[DFT (PBE)] Ru2CoPtSi8 (R3m) (remark: doubtful: it includes the strain energy of another functional's geometry): formation energy per atom = -0.4 eV per atom
[PET-OMAD-S (machine-learned potential)] HfTiVN3 (P3m1): formation energy per atom = -1.7 eV per atom
[DFT (PBEsol)] w-BN (P63mc) (remark: doubtful: it includes the strain energy of another functional's geometry): formation energy per atom = -1.3 eV per atom; vs experiment: formation enthalpy -263.2 kJ/mol (powder, 298.15 K, fluorine bomb calorimetry)
[DFT (PBEsol)] InHgO (Cmme): formation energy per atom = -0.2 eV per atom
[DFT (PBE)] LaFeO3 (R-3c), initial structure: R-3c (remark: doubtful: it includes the strain energy of another functional's geometry): formation energy per atom = -2.3 eV per atom; vs experiment: LaFeO3 (Pnma): formation enthalpy -1374 kJ/mol (298 K)
[PET-OMat-S (machine-learned potential)] Cd3BiSbAs2 (P-6m2): formation energy per atom = 0.2 eV per atom
[r2SCAN meta-GGA] Pb2CGe (R3m) (remark: doubtful: it includes the strain energy of another functional's geometry): formation energy per atom = 1.0 eV per atom
[DFT (PBEsol)] Ga2S3 (R-3c): formation energy per atom = -0.6 eV per atom; vs experiment: Ga2S3 (Cc): formation enthalpy -122.8 kcal/mol (298 K)
[DFT (PBE)] Nd2Ni12As7 (P-6): formation energy per atom = -0.5 eV per atom
[vdW-DF-cx] HfSiC2 (P63mc): formation energy per atom = -0.1 eV per atom
[DFT (PBE)] NaBiHf2O6 (P4mm): formation energy per atom = -2.7 eV per atom
[MACE-MPA-0 (machine-learned potential)] ZnHgSSe (P3m1): formation energy per atom = -0.4 eV per atom
[DFT (PBEsol)] Ni5Zn2Al3 (P4/mmm) (remark: doubtful: it includes the strain energy of another functional's geometry): formation energy per atom = -0.5 eV per atom
[DFT (PBE)] HfZr3V2N6 (P-3m1) (remark: doubtful): formation energy per atom = -1.2 eV per atom
[PW91] Y3Al5N8 (Cmm2) (remark: doubtful: it includes the strain energy of another functional's geometry): formation energy per atom = -1.4 eV per atom
[r2SCAN meta-GGA] Ga2Al3As5 (R3m): formation energy per atom = -0.6 eV per atom
[DFT (PBE)] HgZnS2 (R-3m): formation energy per atom = -0.2 eV per atom
[DFT (PBE)] ZrGeO4 (P2/c): formation energy per atom = -2.4 eV per atom
[DFT (PBE)] Pd4GeSi3 (Pm): formation energy per atom = -0.5 eV per atom
[SevenNet-0 (machine-learned potential)] Hf2ZrGeO8 (R3m): formation energy per atom = -2.8 eV per atom
[DFT (PBEsol)] Sr2TiSnO6 (P4/mmm): formation energy per atom = -2.8 eV per atom
[r2SCAN meta-GGA] Sr2ZrHfO6 (Fm-3m): formation energy per atom = -3.7 eV per atom
[MACE-MPA-0 (machine-learned potential)] Co2Ni5Al7 (P2/m): formation energy per atom = -0.6 eV per atom
[optB88-vdW] KCdCl3 (Pm-3m): formation energy per atom = -1.7 eV per atom; vs experiment: KCdCl3 (Pnma): formation enthalpy -844.7 kJ/mol, or -1.751 eV/atom (298 K, quoted from Glushko's handbook)
[r2SCAN meta-GGA] Ba4HgCdSn2 (R-3m): formation energy per atom = -0.7 eV per atom
[DFT (PBEsol)] MgPbCSe (R3m): formation energy per atom = 0.6 eV per atom
[SevenNet-0 (machine-learned potential)] W2Mo2Ge3Si5 (Pm): formation energy per atom = -0.3 eV per atom
[PET-OMat-S (machine-learned potential)] Mg4Zn4S5Se3 (R3m): formation energy per atom = -1.0 eV per atom
[PET-OMat-S (machine-learned potential)] MnVS4 (P-6m2) (remark: doubtful: it includes the strain energy of another functional's geometry): formation energy per atom = -0.7 eV per atom
[DFT-LDA] In4NSb3 (P-4m2): formation energy per atom = 0.1 eV per atom
[DFT (PBEsol)] HfMoC2 (R-3m): formation energy per atom = -0.5 eV per atom
[PET-OMat-S (machine-learned potential)] TaNb3N4 (Pm): formation energy per atom = -0.8 eV per atom